Simulation summary

| Formula | Space group | Case | Functional | Remark | Result | observed |
|---|---|---|---|---|---|---|
| InGa3Al2Sb6 | Cm | - | DFT-r2SCAN | - | E_f -0.22 eV per atom | - |
| BaAu₅ | P6/mmm | - | DFT-r2SCAN | - | average volume per atom 22.3 Å³ per atom | volume 21.23 Å³/atom (diffraction) |
| AlB₅As₆ | Amm2 | - | GFN1-xTB (tight binding) | - | frequency of the lowest Γ-point optical mode (negative values denote imaginary frequencies) -264.4 cm⁻¹ | - |
| LiC | Immm | biaxially strained by +4.5% in the (001) plane | DFT-PBEsol | - | frequency of the lowest Γ-point optical mode (negative values denote imaginary frequencies) 275.9 cm⁻¹ | - |
| PrCo₃Si₂ | Imma | - | DFT-PBE | - | E_f -0.63 eV per atom | - |
| SrCaZr2O6 | P4/mmm | - | rigid-ion Morse (force field) | - | frequency of the lowest Γ-point optical mode (negative values denote imaginary frequencies) -84.69 cm⁻¹ | - |
| ordered Cd₀.₂Hg₀.₈S | R3m | biaxially strained by -1.6% in the (0001) plane | DFT-PBEsol | - | lattice strain Δd/d0 of the (0001) planes 1.538 % | - |
| TaNbO₅ | P2₁/m | - | optB88-vdW | - | electron effective mass 0.59 m0 | - |
| ScPb2NbO6 | Amm2 | +2% biaxial strain in the (001) plane | DFT-PBEsol | - | a 8.194 Å; length of lattice vector b 5.910 Å; cell parameter along the c axis 5.805 Å; mass per unit volume 7.659 g/cc; average nearest-neighbour interatomic distance 2.035 Å; longest Pb bond length in the first coordination shell 2.459 Å | - |
| HfGeSi₂O₈ | C2 | - | DFT-r2SCAN | doubtful | ⟨dNN⟩ (Hf site, 4-fold coordination) 1.932 Å | - |
| C40 tantalum disilicide | P6₄22 | - | DFT-r2SCAN | - | N(E) within ~0.2 eV of EF 0.330 states/eV per atom; Hill-averaged shear modulus GH 157.0 GPa; Young's modulus (Voigt–Reuss–Hill average) 371.8 GPa; elastic constant C11 384.3 GPa; elastic constant C12 75.22 GPa; elastic constant C13 92.16 GPa | shear modulus 151 GPa (295 K, resonant ultrasound spectroscopy), Young's modulus 337 GPa (293 K), C11 375.3 GPa (resonant ultrasound spectroscopy), C12 78.4 GPa (resonant ultrasound spectroscopy), C13 90.1 GPa (resonant ultrasound spectroscopy) |
| alpha-quartz silica | - | - | DFT-PBE | - | calculated smallest valence-to-conduction band gap at the same k-point 5.968 eV | SiO2 (P42/mnm): optical gap 8.75 eV (single crystal, 290 K, optical absorption threshold) |